| crystal | symmetry | experimental value | theory | bulk modulus K [GPa] |
|---|---|---|---|---|
| orthorhombic iron tetraboride | - | bulk modulus = 252 GPa (orthorhombic Pnnm, 300 K, single crystal X-ray diffraction in diamond anvil cell) | r2SCAN meta-GGA | 283 |
| Nb$_{2}$MgB$_{6}$ | P6/mmm, hexagonal | - | r2SCAN meta-GGA | 226 |
| h-yttrium manganite | P6$_{3}$cm, hexagonal | - | r2SCAN meta-GGA | 167 |
| TaCuO$_{3}$ | R$\bar{3}$c, rhombohedral | - | r2SCAN+U | 225 |
| Na2BeB2O5 | C2/c | - | r2SCAN meta-GGA | 64 |
| Cu5V2O10 | P21/c | - | r2SCAN+U+rVV10 | 72 |
| Sc$_{4}$GeS$_{2}$ | I4$_{1}$/amd, tetragonal | - | r2SCAN meta-GGA | 92 |
| Hf4CoAg | P4/mmm | - | r2SCAN meta-GGA | 125 |